Task: estimate the MS2 result for Ge2 Mo1 Zr2 [P4/mbm].
Answer: calculated band gap 0.0 eV

Q: What does HSE06 hybrid DFT give for Co3 Mo3 Nb1 [P-6m2] (-1.5% uniaxial deformation along [11-20])?
A: The calculated band gap is 0.0 eV.

Q: What does DFT (PBEsol) give for Hf1 In3 Ti12 [Imm2] (at a pressure of 3 GPa)?
A: The calculated band gap is 0.0 eV.

Q: What does DFT-LDA give for Ta3Pt3Cu4 [P3m1]?
A: The calculated band gap is 0.0 eV.

Task: estimate the HSE06 hybrid DFT result for BaSrAl2F10 [C2] (on the lattice of BaSrGa2F10).
Answer: calculated band gap 8.7 eV

Q: What does r2SCAN meta-GGA give for Ge11 Si1 Sn2 [R3m]?
A: The calculated band gap is 0.0 eV.

Task: estimate the HSE06 hybrid DFT result for Co1 Ni2 W1 [I4/mmm].
Answer: calculated band gap 0.0 eV

Task: estimate the DFT (PBEsol) result for ordered In0.375Ga0.625Sb0.625As0.375 [Pmm2] (+0.5% (100) biaxial strain).
Answer: calculated band gap 0.0 eV

Task: estimate the r2SCAN meta-GGA result for Ca2Pd2Zn [Immm] (+3.6% shear strain between [010] and [100]).
Answer: calculated band gap 0.0 eV

Task: estimate the TM result for zinc sulfide [P3m1].
Answer: calculated band gap 2.3 eV
Experimentally, ZnS (cubic, F-43m) has a band gap of 3.68 eV (298 K).

Task: estimate the HSE06+D3(BJ) result for Br2 C6 F4 [P2_1/c] (at the lattice parameters of C6F4I2).
Answer: calculated band gap 4.4 eV

Q: What does r2SCAN meta-GGA give for Ca1 O6 Te1 Zr1 [P312]?
A: The calculated band gap is 3.4 eV.

Task: estimate the HSE06 hybrid DFT result for LaRhTl4Si2 [P4/mmm].
Answer: calculated band gap 0.0 eV

Q: What does DD-r2SCANH give for ordered Hf0.5Zr0.5Mo2O8 [C2/m]?
A: The calculated band gap is 5.2 eV.

Task: estimate the DFT (PBEsol) result for Cd1 O5 Pt1 Sr2 [Immm].
Answer: calculated band gap 0.0 eV

Q: What does B3PW91 give for TiS2 [P42/nmc]?
A: The calculated band gap is 2.3 eV.
As measured, TiS2 (P-3m1) has a band gap of 0.3 eV (give or take 0.1, an indirect gap, at an unstated temperature, by angle-resolved photoemission, on a nearly stoichiometric sample).

Task: estimate the HSE06 hybrid DFT result for Cu4Al4Se7S [Imm2].
Answer: calculated band gap 2.0 eV

Task: estimate the r2SCAN meta-GGA result for SiCl3 [R-3] (+2.25% shear strain between [1-100] and [11-20]).
Answer: calculated band gap 5.6 eV

Task: estimate the HSE06 hybrid DFT result for Al6 As5 N1 [R3].
Answer: calculated band gap 1.2 eV

Task: estimate the r2SCAN+SOC result for Ba2LaNbO6 [Fm-3m].
Answer: calculated band gap 3.6 eV

Task: estimate the PBEsol+DMFT result for Co2 Fe1 Ge1 [P4/mmm] (-1.6% (001) biaxial strain).
Answer: calculated band gap 0.0 eV

Task: estimate the HSE12s result for Pt6InAl [P4/mmm].
Answer: calculated band gap 0.0 eV

Q: What does HSEsol give for CaRuFeP2 [I-4m2]?
A: The calculated band gap is 0.0 eV.

Task: estimate the rev-vdW-DF2 result for Cu2CrSe4 [I-42m] (-1% uniaxial strain along [001]) (remark: doubtful: the gap is so narrow that the bands may be crossed or inverted).
Answer: calculated band gap 0.1 eV